Computed values

formula; symmetry; system; theory; remark; top zone-centre optical mode [cm^-1]; experiment
SV₂; P4/nmm; -; vdW-DF3-opt1; without LO-TO splitting; 387; -
FePtNi; I4mm; +2.4% biaxial strain in the (110) plane; HSE06; "doubtful: it relaxed to a cell whose proportions differ from the given one's by over 8%; without LO-TO splitting"; 254; -
β-AgMgSb; -; +2.25% biaxial strain in (100), no Poisson relaxation; PBEsol; without LO-TO splitting; 187; -
LaS₂; C2/m; -; r2SCAN; without LO-TO splitting; 445; -
BeMg₃S₄; I4̄2m; -; PBEsol; without LO-TO splitting; 504; -
NaSnP; P63mc; -; rev-vdW-DF2; without LO-TO splitting; 313; -
CoAlGe; P4/nmm; +2% biaxial strain in the (110) plane; r2SCAN; without LO-TO splitting; 339; -
Hg3SSeTe; Cm; on the lattice of Cd3SSeTe; SevenNet-0 (machine-learned potential); without LO-TO splitting; 231; -
Cd4HgS3Te2; R3m; -; Stillinger-Weber (force field); without LO-TO splitting; 353; -
rocksalt SZn; Fm3̄m; -; PBEsol; without LO-TO splitting; 107; SZn (F-43m): highest zone-centre phonon 277.5 cm⁻¹ (16 K, Raman scattering)
Br₂CaZn; R3̄m; -; HSE06; without LO-TO splitting; 235; -
Pt₄Ta₃; I4/mmm; -; r2SCAN; without LO-TO splitting; 187; -
Lu3Zr; Pm-3m; on the lattice of Sc3Zr; HSE06; without LO-TO splitting; 148; -
AgPd₂Y; P4/mmm; -; PET-OMat-S (machine-learned potential); without LO-TO splitting; 184; -
cubic double perovskite AlNbO₆Sr₂; -; biaxial ε∥ = +1%, (111) plane; PBEsol; without LO-TO splitting; 821; -
cubic perovskite KO₃Ta; -; -; r2SCAN; without LO-TO splitting; 536; highest zone-centre phonon 543 cm⁻¹ (powder, 300 K, infrared reflectivity)